We ran r²SCAN on Al$_2$Cu$_2$Dy [I4/mmm] and found that its ρ(300 K) for 8 nm × 8 nm wire from r2SCAN is 20.5 μΩ-cm. When VTiC$_2$ (100) [Fd$\bar{3}$m] is calculated with r²SCAN, the surface energy γ is 1.5 J m⁻². When Fe$_8$Mn$_6$V$_3$TiSi$_6$ [Pmmm] (double counting: fixed, bands: r2scan, kelvin: 600) is calculated with r2SCAN+DMFT at 600 K with a fixed double counting, the resistivity change with the assumed scattering rate scaled by 0.1 is 12 %, the paramagnetic PF (DMFT, 600 K) is 8.8 μW/(cm K²) and the κ$_{el}$ (DMFT, PM phase, T = 600 K) is 1.8 W/m·K. When CuMg3O4 [I4/mmm] is calculated with r2SCAN+U+rVV10, the ν of the most intense IR absorption is 428 cm^-1, the integrated molar absorption coefficient of the strongest IR line is 2179 km/mol per formula unit, the volume-normalized sum of all IR mode intensities is 65.61 km/mol per Å³, the strength of the most intense infrared absorption line normalised to the summed strength of all lines is 45 % and the maximum phonon frequency ω$_{max}$ at the Gamma point (no NAC) is 545 cm^-1. We ran r2SCAN+U on rhombohedral FeF3 [R-3c] and found that its bulk elastic modulus is 25 GPa. As measured, it has a bulk modulus of 14 GPa (time-of-flight neutron powder diffraction to 8.28 GPa). We ran r2SCAN+D4 on Ag$_2$Li$_4$Te$_3$ (01$\bar{1}$4) [P$\bar{3}$m1] and found that its surface energy γ is 0.4 J m⁻². When Mn$_6$TeO$_{12}$ [R$\bar{3}$] is calculated with HSE06, the calculated band gap is 3.2 eV. When BiZn$_2$Sb$_3$ [P4$_1$] is calculated with r2SCAN+rVV10, the volumetric mass density is 6.18 g/cm³ and the atomization energy per atom is 2.38 eV atom⁻¹.